Calculated properties

Q: What does DFT (PBEsol) give for ordered In₀.₅Al₀.₅Sb (P3m1) (applied [112̄0]–[0001] shear of +1.8%) (remark: without LO-TO splitting)?
A: The maximum zone-center phonon frequency (no LO-TO splitting) is 304 cm⁻¹.

Q: What does DFT (PBE) give for hexagonal La₂O₃ (P3̄m1) (-2% axial strain in the [0001] direction) (remark: without LO-TO splitting)?
A: The maximum zone-center phonon frequency (no LO-TO splitting) is 432 cm⁻¹.
In experiments on unstrained La2O3 (P-3m1), the highest zone-centre phonon is 408 cm⁻¹ (single crystal, Raman spectroscopy).

Q: What does MEAM (force field) give for D03-ordered AlFe₃ (remark: without LO-TO splitting)?
A: The maximum zone-center phonon frequency (no LO-TO splitting) is 339 cm⁻¹.

Task: estimate the PET-OMat-S (machine-learned potential) result for a sheet of GaS (remark: without LO-TO splitting).
Answer: maximum zone-center phonon frequency (no LO-TO splitting) 346 cm⁻¹

Task: estimate the PET-OMat-S (machine-learned potential) result for cubic NSc (remark: without LO-TO splitting).
Answer: maximum zone-center phonon frequency (no LO-TO splitting) 278 cm⁻¹
As measured, NSc (Fm-3m) has a highest zone-centre phonon of 340.7 cm⁻¹ (film, spectroscopic ellipsometry).

Task: estimate the PW91 result for IrSn₂ (Fm3̄m) (remark: without LO-TO splitting).
Answer: maximum zone-center phonon frequency (no LO-TO splitting) 146 cm⁻¹

Q: What does DFT (PBEsol) give for ILaS₄Sc₂ (P4/mmm) (remark: without LO-TO splitting)?
A: The maximum zone-center phonon frequency (no LO-TO splitting) is 315 cm⁻¹.

Q: What does MACE-MPA-0 (machine-learned potential) give for CK₆Te (P6̄m2) (remark: without LO-TO splitting)?
A: The maximum zone-center phonon frequency (no LO-TO splitting) is 138 cm⁻¹.

Task: estimate the PET-MAD-S 1.6 (machine-learned potential) result for CaGe₃S₂Se₂ (P4/mmm) (remark: without LO-TO splitting).
Answer: maximum zone-center phonon frequency (no LO-TO splitting) 261 cm⁻¹

Q: What does r2SCAN meta-GGA give for zincblende AlP (applied [110]–[001] shear of +1.12%) (remark: without LO-TO splitting)?
A: The maximum zone-center phonon frequency (no LO-TO splitting) is 441 cm⁻¹.
In experiments on unstrained AlP (zincblende, F-43m), the zone-centre TO phonon is 54.5 meV.

Q: What does MACE-MPA-0 (machine-learned potential) give for Cu₃Mg₂O₅ (Imm2) (remark: without LO-TO splitting)?
A: The maximum zone-center phonon frequency (no LO-TO splitting) is 534 cm⁻¹.

Task: estimate the DFT (PBEsol) result for ScBN2 (P4/mmm) (at 6 GPa) (remark: without LO-TO splitting).
Answer: maximum zone-center phonon frequency (no LO-TO splitting) 754 cm⁻¹

Q: What does DFT-LDA give for epsilon-MoO₃ (+1.6% axial strain in the [010] direction) (remark: without LO-TO splitting)?
A: The maximum zone-center phonon frequency (no LO-TO splitting) is 1035 cm⁻¹.
Experimentally, unstrained MoO3 (Pnma) has a highest zone-centre phonon of 1000 cm⁻¹ (298 K, b_u Mo-O1 stretch, infrared spectroscopy).

Task: estimate the DFT (PBEsol) result for InZn₂Zr (P4/mmm) (remark: without LO-TO splitting).
Answer: maximum zone-center phonon frequency (no LO-TO splitting) 220 cm⁻¹

Task: estimate the DFT (PBEsol) result for a sheet of NbTe₂ (remark: without LO-TO splitting).
Answer: maximum zone-center phonon frequency (no LO-TO splitting) 256 cm⁻¹

Task: estimate the SevenNet-0 (machine-learned potential) result for GeNiRuSi (P4mm) (remark: without LO-TO splitting).
Answer: maximum zone-center phonon frequency (no LO-TO splitting) 363 cm⁻¹

Task: estimate the GFN1-xTB (tight binding) result for ordered GaP₀.₂As₀.₈ (I4̄m2) (remark: without LO-TO splitting).
Answer: maximum zone-center phonon frequency (no LO-TO splitting) 313 cm⁻¹

Q: What does PET-MAD-S 1.6 (machine-learned potential) give for ordered W₀.₇₅Mo₀.₂₅Si₂ (P2/m) (remark: without LO-TO splitting)?
A: The maximum zone-center phonon frequency (no LO-TO splitting) is 442 cm⁻¹.

Task: estimate the DFT (PBEsol) result for AlSb₂Tl (P4̄m2) (applied [100]–[001] shear of +4.5%) (remark: without LO-TO splitting).
Answer: maximum zone-center phonon frequency (no LO-TO splitting) 291 cm⁻¹

Task: estimate the r2SCAN meta-GGA result for InLi (Fd3̄m) (remark: without LO-TO splitting).
Answer: maximum zone-center phonon frequency (no LO-TO splitting) 281 cm⁻¹

Q: What does r2SCAN meta-GGA give for rock-salt YN (Fm-3m) (remark: without LO-TO splitting)?
A: The maximum zone-center phonon frequency (no LO-TO splitting) is 206 cm⁻¹.

Task: estimate the PET-OMAD-S (machine-learned potential) result for tetragonal BaO₃Ti (under 4 GPa) (remark: without LO-TO splitting).
Answer: maximum zone-center phonon frequency (no LO-TO splitting) 498 cm⁻¹
Experimentally, BaO3Ti (P4mm) at ambient pressure has a highest zone-centre phonon of 519 cm⁻¹ (polycrystal, Raman).

Q: What does DFT-LDA give for BN (P-6m2) (-3% uniaxial strain along [11-20]) (remark: without LO-TO splitting)?
A: The maximum zone-center phonon frequency (no LO-TO splitting) is 1477 cm⁻¹.
When unstrained BN (hexagonal, P63/mmc) is measured, the highest zone-centre phonon is 1370 cm⁻¹ (Lorentz oscillator parameters from literature infrared data).

Task: estimate the DFT (PBEsol) result for ordered AlAs₀.₇₅P₀.₂₅ (P4̄3m) (remark: without LO-TO splitting).
Answer: maximum zone-center phonon frequency (no LO-TO splitting) 396 cm⁻¹